First-principles data

crystal & symmetry & system & lab value & functional & theoretical bandgap [eV] \\
\hline
ZB gallium(III) arsenide & - & (111) in-plane biaxial strain of -3% & unstrained GaAs (zincblende, F-43m): band gap = 1.43 eV & GW (G₀W₀@LDA) & 1.13 \\
TiCoCu2 & P4mm & - & - & DFT (r2SCAN) & 0.00 \\
trigonal ordered Mg$_{0.5}$Zn$_{0.5}$O & P3m1 & (0001) in-plane biaxial strain of +1.5% & Mg0.5Zn0.5O (alloy): band gap = 4.5 eV (film) & GLLB-SC & 3.94 \\
trigonal ordered Ga$_{0.5}$In$_{0.5}$N & P3m1 & - & Ga0.5In0.5N (alloy, wurtzite, P63mc): band gap = 1.75 eV (film, 295 K, optical absorption) & DFT-PBE & 0.38 \\
cubic AlSb (aluminum antimonide) & F$\bar{4}$3m & - & band gap = 1.6 eV (300 K) & GW (G₀W₀@PBE) & 1.75 \\
zincblende aluminum arsenide & - & under uniaxial strain of +1% in the [111] direction, other dimensions fixed & unstrained AlAs (F-43m): band gap = 2.2 eV (298 K) & HSE06@PBE & 2.08 \\
tetragonal W-Ru-Rh-Al compound WRuRhAl & P4mm & - & - & DFT-PBE & 0.00 \\
B2AsSb & P-4m2 & +1.2% biaxial strain in the (001) plane & - & HSE06@PBE & 1.26 \\
hexagonal ReP$_2$ (rhenium phosphide) & P6$_3$/mmc & - & - & DFT-PBE & 0.00 \\
cubic Li-Ag compound LiAg & Pm$\bar{3}$m & constrained to the MgAg lattice & - & PBE+D3(BJ) & 0.00 \\
cubic BAs & F-43m & -1.2% biaxial strain in the (111) plane & unstrained BAs (cubic (zinc blende), F-43m): band gap = 1.82 eV (single crystal, 300 K, UV-visible absorption) & DFT-PBE & 1.19 \\
B2 MgAg & - & (001) in-plane biaxial strain of +4.5% & unstrained MgAg (Pm-3m): band gap = 0 eV (metallic, no gap) & DFT-PBEsol & 0.00 \\
cubic IrAsSe & P2$_1$3 & - & - & hybrid DFT (HSE06) & 2.03 \\
YNiSb & F-43m & at 3 GPa & - & BLYP & 0.31 \\
tetragonal ordered In$_{0.5}$Ga$_{0.5}$BN$_2$ & I$\bar{4}$ & - & - & PBE0@PBE & 4.62 \\
wurtzite BP & P63mc & at 4 GPa & BP (F-43m) at ambient pressure: band gap = 2.0 eV (300 K) & WC & 0.76 \\
calcite lutetium borate & - & - & - & HSE06@PBE & 7.15 \\
hexagonal Li$_3$As (lithium arsenide) & P6$_3$/mmc & - & - & GW (G₀W₀@PBE) & 1.33 \\
rhombohedral KSe$_3$Br & R3m & - & - & HSE06@PBE & 1.99 \\
GaAlN2 & R3m & - & - & DFT (LDA) & 2.71 \\
rock-salt SrS & Fm-3m & -0.5% uniaxial strain along [001] & unstrained SrS (rock salt, Fm-3m): band gap = 4.3 eV (indirect) & GW (G₀W₀@PBE) & 3.85 \\
rhombohedral ordered Cd$_{0.5}$Zn$_{0.5}$Te & R3m & - & - & HSE06@PBE & 1.55 \\
tetragonal ordered Mg$_{0.5}$Hg$_{0.5}$S & P$\bar{4}$m2 & (001) in-plane biaxial strain of -1% & - & HSE06@PBE & 2.13 \\
AgSn3 & P-3m1 & on the lattice of AgIn3 & - & AM05 & 0.00 \\